Computed values

crystal  symmetry  experimental value  method  mean atomic volume [Å³ per atom]
hexagonal lanthanum oxysulphide  -  volume 19.70 Å³/atom (diffraction)  PBE+D3(BJ)  19.6
Al  Fm-3m  volume 16.60 Å³/atom (diffraction)  LDA  15.8